Computed values

| Crystal | Symmetry | System | Method | Volume [Å³ per atom] | experiment |
|---|---|---|---|---|---|
| rhombohedral CsYS$_2$ (cesium yttrium sulfide) | R$\bar{3}$m | - | DFT (PBEsol) | 28.0 | - |
| triclinic C$_{14}$H$_4$I$_6$N$_4$ | P$\bar{1}$ | - | r2SCAN+D3(BJ) | 18.7 | - |
| ZrPd8 | I4/mmm | - | r2SCAN+rVV10 | 15.2 | - |
| trigonal W$_3$NbSSe$_7$ | P3m1 | at 1.5 GPa | r2SCAN+D3(BJ) | 19.9 | - |
| Cu2SnS2Te | Imm2 | - | hybrid DFT (HSE06) | 23.1 | - |
| chalcopyrite lithium gallium selenide | - | - | DFT (r2SCAN) | 23.3 | LiGaSe2 (Pna21): volume 22.98 Å³/atom (diffraction) |
| Ti2FeIr2PdZn2 | P-4m2 | - | DFT (r2SCAN) | 13.7 | - |
| monoclinic PtSnSSe$_3$ | Pm | - | MACE-MPA-0+D3(BJ) (machine-learned potential) | 22.4 | - |
| WNb3C2N2 | P3m1 | - | SevenNet-l3i5 (machine-learned potential) | 11.1 | - |
| tetragonal Sr$_4$OSe$_3$ | P4/mmm | - | DFT (PBEsol) | 27.1 | - |
| cubic Ti$_3$NbN (titanium niobium nitride) | Pm$\bar{3}$m | - | DFT (r2SCAN) | 14.5 | - |
| orthorhombic HfMoCo$_2$Si$_4$ (hafnium molybdenum cobalt silicide) | Pmmm | - | DFT (PBEsol) | 13.0 | - |
| orthorhombic NbHf$_7$C$_2$N$_2$ | Pmm2 | - | BEEF-vdW | 15.7 | - |
| tetragonal intermetallic Nb$_4$Mo | I4/m | - | DFT (PBEsol) | 17.0 | - |
| trigonal ordered Si$_{0.5}$Sn$_{0.5}$ | P3m1 | - | PET-OMat-S (machine-learned potential) | 28.0 | - |
| monoclinic intermetallic Mo$_5$Ag$_3$Ni$_2$ | Cm | at 10 GPa | PET-OMat-S (machine-learned potential) | 14.6 | - |
| D1a Ni$_4$W | - | +1.5% biaxial strain in the (110) plane | PET-OMAD-S (machine-learned potential) | 11.4 | unstrained Ni4W (I4/m): volume 11.67 Å³/atom (diffraction) |
| hexagonal Ba$_3$As$_2$Sb | P$\bar{6}$2m | -1.2% biaxial strain in the (10-10) plane | DFT (PBEsol) | 36.9 | - |
| monoclinic C$_{10}$H$_8$As$_3$O$_6$Nb | C2 | - | rVV10 | 13.6 | - |
| Ca3GeO | Imma | +2% uniaxial strain along [100] | hybrid DFT (HSE06) | 21.3 | unstrained Ca3GeO (Pm-3m): volume 21.14 Å³/atom (diffraction) |
| Sr3Mg2Ag2Bi4 | P-3m1 | -2.4% biaxial strain in the (0001) plane | DFT (r2SCAN) | 30.2 | - |
| cubic intermetallic Ru$_3$Ga | Fm$\bar{3}$m | - | DFT (PBEsol) | 13.7 | - |
| cubic intermetallic ZrTiTa$_{12}$W$_2$ | Fm$\bar{3}$ | +2% uniaxial strain along [110] | DFT (r2SCAN) | 18.4 | - |
| tetragonal Pt$_5$ZnP (platinum zinc phosphide) | P4/mmm | at 5 GPa | OFR2 | 14.6 | - |
| tetragonal intermetallic AgCu | P4/mmm | +2% uniaxial strain along [100] | PET-OMAD-S (machine-learned potential) | 14.0 | - |
| cubic Cs$_6$TeSO$_8$F$_2$ | F$\bar{4}$3m | +1.5% biaxial strain in the (111) plane | hybrid DFT (HSE06) | 25.8 | - |
| hexagonal intermetallic Zr$_5$Ta | P$\bar{6}$2m | - | DFT (r2SCAN) | 22.5 | - |
| gamma-molybdenum monocarbide | - | - | TM | 10.3 | - |
| rock-salt tantalum carbide | Fm$\bar{3}$m | -1.2% biaxial strain in the (111) plane | hybrid DFT (HSE06) | 10.8 | unstrained TaC (Fm-3m): volume 11.04 Å³/atom (diffraction) |
| monoclinic La$_2$SSe$_2$ | C2/m | - | DFT (r2SCAN) | 33.7 | - |
| CSe2 | P63/mmc | at 4 GPa | rVV10 | 16.2 | - |
| monoclinic Al$_2$Ga$_2$P$_3$Sb | Cm | - | DFT (PBEsol) | 22.2 | - |